Computed values

Q: What does GGA-PBEsol give for SrZnSi in P63/mmc (on the lattice of BaZnSi)?
A: The resistivity from phonons at 300 K (in the basal plane) is 54.72 μΩ cm, the resistivity from phonons at 300 K (along c) is 187.3 μΩ cm, the electron-phonon coupling constant λ is 0.434 and the electrons' mean free path at 300 K is 5.278 nm.

Task: estimate the r²SCAN+D4 result for LiLuC$_{2}$O$_{6}$ in R-3, #148 (+2.4% strain along the [0001] axis, no transverse cell relaxation).
Answer: lowest optical phonon at the zone centre (negative if imaginary) 96.06 cm⁻¹, mean electronic relative permittivity 2.857, long-wavelength refractive index (mean over directions) 1.690 and birefringence (extraordinary less ordinary index) -0.210

Task: estimate the PET-MAD-S 1.6 (machine-learned potential) result for indium gallium aluminum phosphide (InGaAlP$_{3}$) in P6$_{3}$mc, #186.
Answer: energy of formation -0.51 eV per atom

Task: estimate the PET-OMat-S (machine-learned potential) result for Y2ScZn in P4mm.
Answer: energy of formation -0.16 eV per atom

Q: What does PBEsol+SOC give for europium iridium germanide (EuIr$_{2}$Ge$_{2}$) in I4/mmm, #139?
A: The net moment is 1.35 μB per atom.

Q: What does TM give for magnesium copper phosphide (MgCuP) in P4/nmm, #129?
A: The energy of formation is -0.44 eV per atom.

In the lab, BaPbF6 (R-3m) shows a volume of 15.08 Å³/atom (diffraction).
Q: What does PET-MAD-S 1.6 (machine-learned potential) give for barium hexafluoroplumbate in R-3, #148?
A: The volume is 15.1 Å³ per atom.

Q: What does r²SCAN+SOC give for RhPt2Ga2 in P-3m1?
A: The density of states within about 0.2 eV of the Fermi level is 0.211 states/eV per atom.

Q: What does SevenNet-l3i5 (machine-learned potential) give for potassium strontium phosphide (KSrP) in F-43m, #216?
A: The bulk modulus is 27 GPa.

Task: estimate the SOGGA result for B1 indium(III) nitride (-0.8% (110) biaxial strain).
Answer: energy relative to the unstrained cell 2.001 meV/atom and mean in-plane stress, positive in tension -3.046 GPa

Task: estimate the GGA-PBEsol result for InGa3Al3N7 in R3m (remark: doubtful).
Answer: static permittivity 10.3

Task: estimate the vdW-DF-C09 result for vanadium molybdenum nitride (VMoN) in P31m, #157 (lattice parameters set to TiMoN values).
Answer: density of states within about 0.2 eV of the Fermi level 0.842 states/eV per atom